formula	space group	method	volume [Å³ per atom]	experiment
CaMnRuGe₂	I4̄m2, No. 119	r²SCAN	17.9	-
SrPb₁₅Se₁₆	Im3̄m, No. 229	r2SCAN+rVV10	29.1	-
MnPO4	Pnma	r2SCAN+U	11.0	-
MnAl12	Im-3	r²SCAN	15.9	-
Ce₇Ti₄O₆Se₁₂	Cm, No. 8	r²SCAN	21.4	-
CaHg₃Te₄	P4̄3m, No. 215	r2SCAN+rVV10	37.0	-
LaAuGe	P6₃mc, No. 186	r²SCAN	23.9	volume = 23.45 Å³/atom (diffraction)
AuTi₇(CO₃)₁₆	P1̄, No. 2	r²SCAN	11.4	-
sillenite bismuth silicon oxide	-	r²SCAN	15.8	volume = 15.63 Å³/atom (diffraction)
LiMn(PO₄)F	P1̄, No. 2	r2SCAN+U	10.8	-
BaMnRuP₂	P4/nmm, No. 129	r²SCAN	20.6	-
YCuTeS	P2₁/c, No. 14	r2SCAN+rVV10	21.4	-
Ti₂CP	P6₃/mmc, No. 194	r²SCAN	12.6	-
Y₂₇PN₂₆	Fm3̄m, No. 225	r2SCANh	14.9	-
ZnMnSiO₄	R3̄, No. 148	r2SCAN+U	13.0	-
Zn₁₆Ga₈AsO₁₆N₇	Pm, No. 6	B3LYP	12.5	-
NdAu₂Al₃	P6/mmm, No. 191	r²SCAN	19.1	-
AgCdAlTe₃	Cc, No. 9	r²SCAN	32.2	-
Ag₂SnTe₃	Imm2, No. 44	r2SCAN+rVV10	32.9	-
Ta4W5	I4/mmm	r²SCAN	16.7	-
Sc2Zr3C4	C2/m	r²SCAN	14.6	-
BIT	I4/mmm, No. 139	r2SCAN+rVV10	12.4	Bi4Ti3O12 (Fmmm): volume = 12.97 Å³/atom (diffraction)
Ge₄TeS₃	P1̄, No. 2	r2SCAN+D4	23.5	-
CaNdIn	P63/mmc	r²SCAN	30.7	-
Ac₃SnSe₂	C2/c, No. 15	r2SCAN+rVV10	34.3	-
Ni₂Ta₉S₆	P6̄2m, No. 189	r²SCAN	17.8	-
Er₄PdTe₃	Cmmm, No. 65	r2SCAN+rVV10	27.1	-
Bi₃Sb	R3m, No. 160	r2SCAN+rVV10	34.3	-
AgZn₂AlSe₄	I4̄2m, No. 121	r²SCAN	23.7	-
TiTaNb	Fmm2, No. 42	r²SCAN	17.8	-
GdCo₂B₂C	I4/mmm, No. 139	r²SCAN	10.9	-
Nd₂W₂C₃	C2/m, No. 12	r²SCAN	15.9	-